Crystal & Space group & System & Functional & Remark & Result & measured \\
\hline
TaAlSi & Fdd2 & - & GGA-PBEsol & - & polycrystalline longitudinal elastic wave velocity v$_{l}$ 5.957 km s⁻¹; polycrystalline shear wave velocity 3.438 km s⁻¹; elastic Debye temperature θ$_{D}$ 458.5 K & - \\
InS (indium(II) sulfide) & P6$_{3}$/mmc & - & sX-LDA & without LO-TO splitting & top zone-centre optical mode 302 cm-1 & InS (Pnnm): highest zone-centre phonon 317.6 cm⁻¹ (single crystal, 300 K, Raman scattering) \\
ZnIn3AsSe4 & P1 & - & HSE06 & - & E$_{form}$ -0.65 eV per atom & - \\
NaRbTe & F-43m & - & r²SCAN+rVV10 & - & average volume per atom 42.3 Å^3/atom & - \\
Ba3GaO & Pm-3m & - & optB88-vdW & - & DOS near E$_{F}$ (about ±0.2 eV) 0.956 states/eV per atom & - \\
Rb$_{2}$As$_{2}$Cl$_{3}$F$_{5}$ & P1 & - & r²SCAN & - & static ε$_{r}$ 6.9 & - \\
YPdP & P63/mmc & +3% biaxial strain in the (0001) plane, other dimensions held & r²SCAN+rVV10 & - & computed E$_{g}$ 0.00 eV & - \\
BaZn2MgSi2O8 & P-3 & - & r²SCAN & - & E$_{form}$ -2.74 eV per atom & - \\
TaTi$_{2}$Mo$_{9}$ & Immm & - & EAM (force field) & - & modulus of rigidity (Hill average) 103.6 GPa; isotropic Young's modulus in the Voigt–Reuss–Hill (VRH) scheme 269.2 GPa; highest Γ-point phonon frequency of the simulation cell 290.1 cm-1; TaMo$_{3}$–TiMo$_{3}$ mixing energy (Fm-3m endmembers as reference) -7.674 meV/atom; Hill-averaged Poisson ratio 0.299; polycrystalline longitudinal elastic wave velocity v$_{l}$ 6.067 km s⁻¹ & - \\
Ba$_{2}$LaTaO$_{6}$ & C2/m & - & HSE06+BSE & doubtful & lowest direct exciton binding energy 0.772 eV; index of refraction n at a wavelength of 589 nm accounting for electron-hole attraction 2.126 & - \\
NaGeSb & P3m1 & - & r²SCAN & doubtful: the gap is so narrow that the bands may be inverted & electron effective mass m* 0.21 mₑ & - \\
InAl$_{2}$S$_{3}$ & C2/m & - & DD-r²SCANH & - & computed min. direct gap 3.118 eV & - \\
VPSe & Immm & at the lattice parameters of NbPSe & HSE06 & - & DOS near E$_{F}$ (about ±0.2 eV) 0.260 states/eV per atom; spin polarization near the Fermi level 50.41 %; largest local magnetic moment (spin contribution) 1.601 μ_B & - \\
Ta2GaC MAX phase & P63/mmc & +1.2% uniaxial strain along [1-100] & GGA-PBEsol & without LO-TO splitting & top zone-centre optical mode 688 cm-1 & - \\
Ta3Ti3Ge2Si & P-62m & - & r²SCAN & doubtful & intrinsic resistivity at 300 K 122.9 μΩ cm & - \\
Hf3Ge3N8 & R-3m & - & GGA-PBEsol & - & orientationally averaged effective hole mass (harmonic average) 0.714 mₑ; modulus of rigidity (Hill average) 85.70 GPa; isotropic Young's modulus in the Voigt–Reuss–Hill (VRH) scheme 226.8 GPa; highest Γ-point phonon frequency of the simulation cell 842.2 cm-1; Ge$_{3}$N$_{4}$–Hf$_{3}$N$_{4}$ mixing energy (Fd-3m endmembers as reference) 180.0 meV/atom; Hill-averaged Poisson ratio 0.323 & - \\